formula, space group, measured, method, remark, calculated band gap [eV]
ordered GeTe0.5S1.5, #35, -, HSE, -, 0.7
ordered Cs0.125K0.875Si, #195, -, r2SCAN+rVV10, -, 1.6
LiZn2AlO4 (lithium zinc aluminum oxide), #31, -, HSE, -, 4.4
Bi12TeO20, #197, -, GGA-PBEsol, -, 1.3
K7LiPb8O12 (potassium lithium lead oxide), #1, -, r²SCAN, -, 1.9
Cs2Rb2CaIn2As4, #49, -, HSE, -, 1.3
NaMg2AlTe4 (sodium magnesium aluminum telluride), #121, -, HSE, -, 3.1
Hg3(BF4)2F4, P-3c1, -, HSE06+D3, -, 3.6
Ti3B16O6N16, P-3, -, HSE, -, 1.9
TiNbMoAl3Si3, Fdd2, -, r²SCAN, -, 0.0
Ru3SeS5, #4, -, HSE, -, 1.6
Bi13O20, I23, -, HSE, -, 1.5
NbCu3Po4, #215, -, HSE, -, 1.1
B3ON2F, #4, -, DD-r2SCANH, -, 8.2
NaBe4P3, Cmcm, -, HSE, -, 1.3
Bi7AlGeSi7O28, #1, -, B3LYP, -, 4.5
Nd8PaO4(AsO4)7, #1, -, HSE, 4f levels left out, 5.2
Sr3PdO4 (strontium palladium oxide), #25, -, HSE, -, 1.9
BeGa2Si2O8, I41/acd, -, HSE, -, 6.4
Bi2SbTe3, #164, -, r2SCAN+rVV10, -, 0.0
RbRuF4 (rubidium ruthenium fluoride), #38, -, HSE, -, 2.3
Al2Te2Se, #44, -, HSE, -, 2.7
Ba4Pu2HfO10 (barium plutonium hafnium oxide), #14, -, HSE, -, 2.7
ordered BeTe0.5Se0.5, #26, -, HSE, -, 3.1
LiIn2Al2As3Se2, #119, -, HSE06 with spin-orbit coupling, -, 1.7
delafossite silver aluminum oxide, #166, "band gap = 3.2 eV (3-layer polytype, powder, diffuse reflectance)", HSE, -, 2.8
intermetallic LiMg2Pd, #225, -, r²SCAN, -, 0.0
CsAgHg2Si2Te6, #2, -, r2SCAN+rVV10, -, 0.8
Bi2Mg3O6(OH)4, #8, -, HSE, -, 2.8
CsTbMo2O8 (cesium terbium molybdenum oxide), #49, -, HSE, 4f levels left out, 5.0
KPtGa4Ge2 (potassium platinum gallium germanide), #25, -, r2SCAN+rVV10, -, 0.0
Zr3Ti6SbO20, P1, -, DD-r2SCANH with spin-orbit coupling, -, 2.6